Simulation summary

Ru$_4$ZrMg (No. 216), +1% biaxial strain in the (001) plane / r2SCAN / D(E) averaged from about 0.2 eV below to about 0.2 eV above E$_F$: 1.069 states/eV per atom / strain energy per atom: 1.246 meV per atom / mean biaxial stress (tension positive): 1.283 GPa
ordered Ga$_{0.5}$Al$_{0.5}$P (No. 115) / r2SCAN / lowest optical phonon frequency at Γ (imaginary shown as negative): 101.5 cm⁻¹ / average lattice thermal conductivity at 300 K: 47.59 W m-1 K-1 / phonon thermal conductivity perpendicular to the c-axis at 300 K: 53.62 W m-1 K-1 / lattice thermal conductivity in the c direction at 300 K: 35.52 W m-1 K-1 / mean κ$_{lat}$ of the monoisotopic crystal at T = 300 K: 49.03 W m-1 K-1
CaCs$_2$I$_4$ (No. 139), +0.8% biaxial strain in the (001) plane / r2SCAN / ε$_{zz}$ (z normal to the (001) plane): -0.394 %
RbRuF6 (R-3m) / PBEsol / formation energy from the elements: -2.15 eV atom⁻¹
Rb$_4$HCl$_2$Br (No. 10), -0.5% uniaxial strain along [100] / HSE06 / longest Cl–X distance (X = first-shell neighbor): 3.405 Å / strain averaged over the two transverse directions: 0.152 %
rhombohedral barium bismuth oxide, +0.75% biaxial strain in the (11-20) plane / LDA / V/N: 16.3 Å³/atom; vs lab value: unstrained BaBiO3 (R-3): volume 16.52 Å³/atom (diffraction)
tetragonal silicon(IV) sulfide, +0.8% biaxial strain in the (001) plane / G0W0+BSE / binding energy E$_b$ of the lowest-energy direct exciton: 0.289 eV / optical gap (lowest bright exciton): 4.621 eV / real part of the complex refractive index at 589 nm with excitonic effects: 2.387
AgAlS2 (P3m1) / HISS / theoretical VBM–CBM gap: 3.42 eV; vs lab value: AgAlS2 (chalcopyrite, I-42d): band gap 3.13 eV